Computed values

In3GaSb4 (P-43m) was studied in DFT (PBE), where its bulk elastic modulus equals 38 GPa. Within SevenNet-0+D3(BJ) (machine-learned potential), MgCd$_2$HgTe$_4$ (No. 8) is found to have a bulk elastic modulus of 39 GPa. Within DFT (PBEsol), CsRbBrI (No. 139) is found to have a bulk elastic modulus of 15 GPa. Within MACE-MPA-0 (machine-learned potential), MoPb$_2$ (No. 181) is found to have a bulk elastic modulus of 71 GPa. Within PW91, zincblende Si$_{0.5}$Ge$_{0.5}$ (No. 216) is found to have a bulk elastic modulus of 75 GPa. TaP (tantalum monophosphide) (No. 109) was studied in DFT (PBE), where its bulk elastic modulus equals 205 GPa. Experimentally, it has a bulk modulus of 225 GPa (synchrotron XRD in a diamond anvil cell). RbLi₄La (P6/mmm) was studied in PET-OMat-S (machine-learned potential), where its bulk elastic modulus equals 9 GPa. Bi$_2$Sb$_2$SeTe$_5$ (No. 10) was studied in PET-OMat-S+D3(BJ) (machine-learned potential), where its bulk elastic modulus equals 39 GPa. Al$_4$PSb$_2$As (No. 82) was studied in MACE-MPA-0 (machine-learned potential), where its bulk elastic modulus equals 66 GPa. Within PET-MAD-S 1.6 (machine-learned potential), CsPbCl$_2$F (No. 65) is found to have a bulk elastic modulus of 23 GPa. PdNiGe$_2$ (No. 31) was studied in PET-OMat-S (machine-learned potential), where its bulk elastic modulus equals 122 GPa. CaMg$_3$H$_8$ (No. 71) was studied in PET-OMat-S (machine-learned potential), where its bulk elastic modulus equals 44 GPa. Within DFT-LDA, CsSc$_3$Au$_2$Te$_6$ (No. 12) is found to have a bulk elastic modulus of 40 GPa. Within DFT (PBE), CsRbSnI$_6$ (No. 216) is found to have a bulk elastic modulus of 7 GPa. Within DFT (PBEsol), Y$_3$HoN$_4$ (No. 221) is found to have a bulk elastic modulus of 169 GPa. S (sulphur) (No. 221) was studied in r2SCAN+D4, where its bulk elastic modulus equals 92 GPa. Experimentally, S (orthorhombic, Fddd) has a bulk modulus of 7.7 GPa. ordered Al$_{0.5}$In$_{0.5}$N (No. 115) was studied in SevenNet-l3i5 (machine-learned potential), where its bulk elastic modulus equals 156 GPa. Within MACE-MPA-0 (machine-learned potential), VGeO$_4$ (No. 65) is found to have a bulk elastic modulus of 197 GPa. Within PBEsol+D3, ordered GaTe$_{0.5}$Se$_{0.5}$ (No. 187) is found to have a bulk elastic modulus of 35 GPa. In6TeSe2S3 (Cm) was studied in PET-MAD-S 1.6+D3(BJ) (machine-learned potential), where its bulk elastic modulus equals 29 GPa. ZnTiO$_3$ (zinc metatitanate) (No. 33) was studied in DFT (PBE), where its bulk elastic modulus equals 60 GPa. CdGePAs (No. 160) was studied in MACE-MPA-0 (machine-learned potential), where its bulk elastic modulus equals 48 GPa. ScNbB$_2$ (No. 31) was studied in MACE-MPA-0 (machine-learned potential), where its bulk elastic modulus equals 190 GPa. zincblende cadmium(II) sulfide was studied in MACE-MPA-0 (machine-learned potential), where its bulk elastic modulus equals 51 GPa. When CdS (hexagonal, P63mc) is measured, the bulk modulus is 59 GPa (polycrystal, 293 K).